First-principles data

According to r²SCAN, Lu3Si2N3O4 [I-4m2] has a calculated smallest direct gap of 3.062 eV.
According to LDA, wurtzite ZnO [P63mc] (+0.8% biaxial strain in the (10-10) plane) has a calculated smallest direct gap of 0.768 eV. Measurements on unstrained ZnO (P63mc) find a band gap of 3.2 eV (bulk).
At the B3PW91 level, MgCd5Se4Te2 [P31m] shows a calculated smallest direct gap of 1.921 eV.
At the B1WC level, Mg3BN3 [P4/mmm] (under 15 GPa) shows a calculated smallest direct gap of 1.424 eV.
According to PBEsol, CsRbLiRhBr6 [P3m1] (+3% biaxial strain in the (11-20) plane) has a calculated smallest direct gap of 1.511 eV.
At the HSE06 level, ordered Mg0.5Cd0.5S [I-42d] shows a calculated smallest direct gap of 3.248 eV.
At the r²SCAN level, In4AlSb4As [Imm2] shows a calculated smallest direct gap of 0.227 eV.
According to M11, SrCaCdAsSb [Cmc2_1] (uniaxially strained by -1% along [100]) has a calculated smallest direct gap of 5.449 eV.
According to PBEsol, Ca2ZnO2I2 [C2/m] has a calculated smallest direct gap of 3.254 eV.
According to HSE06, ordered Mg0.5Hg0.25Zn0.25S [P3m1] has a calculated smallest direct gap of 2.135 eV.
According to rev-vdW-DF2, gamma′-GaSe [R-3m] (-1.5% biaxial strain in the (0001) plane) has a calculated smallest direct gap of 0.867 eV. Experimentally, unstrained GaSe (P-6m2) has a smallest direct gap of 2.13 eV (10 K, quoted from Cingolani 1988).
According to HISS, Mg5O2Te3 [I-4m2] has a calculated smallest direct gap of 2.796 eV, a hole mass (harmonic mean over directions) of 0.506 m_e, a shear modulus (Hill average) of 15.13 GPa, a Young's modulus (Hill average) of 41.97 GPa, an elastic constant C11 of 101.8 GPa and an elastic constant C12 of 48.74 GPa.